DFT results

Within GGA-PBEsol, wurtz-stannite Cu₂CdSiS₄ is found to have a volume per atom of 18.7 Å^3/atom. In experiments on it, the volume is 19.24 Å³/atom (diffraction).

Within HSE, Co5As in Cmmm (remark: doubtful: the cell isn't fully relaxed) is found to have a formation energy of -0.10 eV atom⁻¹.